Simulation summary

formula & space group & system & theory & remark & result & experimental value \\
\hline
orthorhombic ordered In₀.₇₅Al₀.₂₅Sb₀.₇₅As₀.₂₅ & Pmmm & - & DFT-LDA & - & density of states within about 0.2 eV of the Fermi level 0.518 states/eV per atom & - \\
trigonal TiSi₃C₄ & P3m1 & uniaxially strained by -4.5% along [11-20], zero transverse strain & DFT-LDA & - & calculated smallest direct gap 0.932 eV & - \\
O3-NaCrO2 & R-3m & -3% uniaxial strain along [1-100], other dimensions held & GGA-PBEsol & not the ground state & lowest optical phonon at the zone centre (negative if imaginary) 190.9 cm⁻¹ & - \\
Li4Nb3Mn3Te2O16 & Cm & -1.2% uniaxial strain along [010] & r²SCAN & not the ground state & volume 12 Å³ per atom & - \\
tetragonal Zn₆S₅Se & P-4m2 & - & GGA-PBEsol & - & lattice constant a 3.822 Å; lattice constant c 16.19 Å; density 4.434 g/cm³; mean distance to the nearest neighbour 2.332 Å; shortest distance from S to its first shell of neighbours 2.325 Å; longest distance from S to its first shell of neighbours 2.326 Å & - \\
monoclinic ordered Hf₀.₇₅Zr₀.₂₅S₂ & C2/m & uniaxially strained by +1.6% along [001], zero transverse strain & PET-OMat-S+D3(BJ) (machine-learned potential) & - & energy relative to the unstrained cell 2.317 meV/atom; uniaxial stress, positive in tension 2.162 GPa & - \\
trigonal Y₂O₂Se & P-3m1 & +1% [0001] uniaxial strain & GGA-PBE & - & lowest optical phonon at the zone centre (negative if imaginary) 131.6 cm⁻¹; mean electronic relative permittivity 5.554 & - \\
orthorhombic HfSi₂O₆ & C222 & -2.4% isotropic strain within the (100) plane & WC & - & volume 17 Å³ per atom & - \\
cubic LiTl₂InF₆ & Fm-3m & +2% [001] uniaxial strain & GGA-PBE & - & lowest optical phonon at the zone centre (negative if imaginary) 41.98 cm⁻¹; mean electronic relative permittivity 3.066; long-wavelength refractive index (mean over directions) 1.751; birefringence (extraordinary less ordinary index) -0.003 & - \\
orthorhombic ordered W₀.₇₅Mo₀.₂₅S₂ & Imm2 & -1% isotropic strain within the (010) plane & GGA-PBE & - & calculated smallest direct gap 1.495 eV & W0.75Mo0.25S2 (alloy, P63/mmc): optical gap 1.9 eV (1 layer, reflectance contrast at room temperature) \\
monoclinic LaLuO₃ & C2/m & +0.75% [010] uniaxial strain & GGA-PBE & - & energy relative to the unstrained cell 0.196 meV/atom; uniaxial stress, positive in tension 0.675 GPa & - \\
orthorhombic ordered W₀.₅Mo₀.₅Co & Cmmm & - & GGA-PBEsol & - & calculated band gap 0.0 eV & - \\
rhombohedral Sr₂NH & R-3m & - & GGA-PBE & - & calculated smallest direct gap 1.802 eV & - \\
trigonal Hg₂AsBr & P3m1 & at the lattice parameters of Cd₂AsBr & GGA-PBE & - & density of states within about 0.2 eV of the Fermi level 0.151 states/eV per atom; mean Fermi velocity 3.292 10⁵ m/s & - \\
WMoO6 & P4mm & - & rSCAN & - & calculated band gap 0.3 eV & - \\
tetragonal MnFe₄ & I4/mmm & - & LDA (VWN) & doubtful & density of states within about 0.2 eV of the Fermi level 1.134 states/eV per atom; spin polarisation near the Fermi level -1.27 %; largest spin moment on one atom 2.264 μB & - \\
orthorhombic NbMo₃Se₈ & Pmm2 & - & r2SCAN+D3(BJ) & - & longest distance from Nb to its first shell of neighbours 2.578 Å & - \\
monoclinic ordered CuScS₁.₅Se₀.₅ & C2 & -1% [100] uniaxial strain & PBE0 & - & calculated band gap 2.9 eV & - \\
trigonal CdBi₄Te₇ & P-3m1 & at the lattice parameters of GeBi₄Te₇ & DFT-LDA & - & calculated band gap 0.2 eV & - \\
WHfTe₄ & - & ultrathin sheet, biaxial in-plane strain ε = +1% & HSEsol & - & work function 5.5 eV & - \\
monoclinic ordered Sn₀.₅Ge₀.₅Se₀.₂₅Te₀.₇₅ & Cm & - & PET-OMat-S (machine-learned potential) & - & lowest optical phonon at the zone centre (negative if imaginary) 42.54 cm⁻¹ & - \\
rhombohedral Zr₅Al₂C₃ & R-3m & -0.8% [0001] uniaxial strain & GGA-PBEsol & - & density of states within about 0.2 eV of the Fermi level 0.288 states/eV per atom; energy relative to the unstrained cell 0.771 meV/atom; uniaxial stress, positive in tension -1.838 GPa & - \\
PbTaNb2O6 & Amm2 & - & MACE-MPA-0 (machine-learned potential) & - & formation energy -2.1 eV per atom & - \\
rutile GeO2 & P42/mnm & started as Pnnm & MACE-MPA-0 (machine-learned potential) & doubtful: it includes the strain energy of another functional's geometry & formation energy -1.8 eV per atom & formation enthalpy -580 kJ/mol (tetragonal, 298 K) \\
Li2AgF3 & P63/mcm & - & GGA-PBE & - & calculated smallest direct gap 1.980 eV & - \\
MoTiC2 & P-6m2 & - & r²SCAN & - & calculated band gap 0.0 eV & - \\
tetragonal ordered Rb₀.₂₅Cs₀.₇₅Br₀.₂₅I₀.₂₅Cl₀.₅ & P4/mmm & - & GGA-PBE & - & formation energy -1.8 eV per atom & - \\
rhombohedral Li₈SnO₆ & R-3 & - & GGA-PBEsol & - & calculated band gap 4.0 eV & - \\
tetragonal BaPd₂P₂ & P4/mmm & - & GGA-PBE & - & lowest optical phonon at the zone centre (negative if imaginary) 79.43 cm⁻¹ & - \\
cubic Pb₂ZrRuO₆ & Fm-3m & - & MACE-MPA-0 (machine-learned potential) & - & lowest optical phonon at the zone centre (negative if imaginary) -122.9 cm⁻¹ & - \\
marcasite-type FeSe2 & Pnnm & - & GW (G0W0@PBE) & doubtful & calculated smallest direct gap 0.843 eV & - \\
rhombohedral In₅N₂Sb₃ & R3m & - & PET-OMat-S (machine-learned potential) & without LO-TO splitting & highest zone-center phonon frequency 486 cm⁻¹ & - \\